First-principles data

## Ta₂CrFe₃ (Cmcm)
PBE results
volume: 13.0 Å³/atom

## FeCl₂ (C2/m), uniaxial strain ∥ [010]: +1%
rev-vdW-DF2 results
remark: not the ground state
longest Cl bond length in the first coordination shell: 2.457 Å

## TiMoCoAu (P4mm), (001)-plane biaxial strain: +1.6%, cell clamped out of plane
PBE results
N(E) within ~0.2 eV of E_F: 1.074 states/eV per atom
mean Fermi speed: 2.485 10⁵ m/s
elastic strain energy: 9.153 meV per atom
avg. in-plane stress (+ = tension): 6.137 GPa

## Al₄Te₂SeS (P3m1), uniaxial strain ∥ [1-100]: +1%
PBE+D3(BJ) results
volume: 26.6 Å³/atom

## YSc₂InN₄ (I-4m2), +1.5% equibiaxial strain in (001)
PBEsol results
remark: without LO-TO splitting
highest-frequency Γ mode without LO–TO splitting: 534 1/cm

## cubic BaTiO₃ (Pm-3m)
PBE results
volume: 13.1 Å³/atom
experiment: volume = 12.89 Å³/atom (diffraction)

## BiBr (C2/m), lattice parameters set to BiI values
rev-vdW-DF2 results
hole effective mass (harmonic mean over directions): 0.598 m_e

## BiPSeTe₂, ultrathin sheet
r2SCAN results
remark: doubtful
electron affinity (EA): 4.46 eV

## Cd₈SSe₄Te₃ (P3m1)
PBEsol+D3(BJ) results
remark: doubtful: it includes the strain energy of another functional's geometry
formation energy from the elements: -0.36 eV per atom

## CdHgAsBr (R3m), uniaxial strain ∥ [0001]: -3.6%
PBE results
elastic strain energy: 5.686 meV per atom
uniaxial tensile stress (negative in compression): -1.492 GPa

## Nb4AsP3 (C2), -2% uniaxial strain along [010]
PBE results
volume: 16.2 Å³/atom

## SrMgAgN (F-43m)
PBEsol results
remark: doubtful: the gap is so narrow that the bands may be crossed or inverted
calculated smallest valence-to-conduction band gap at the same k-point: 0.104 eV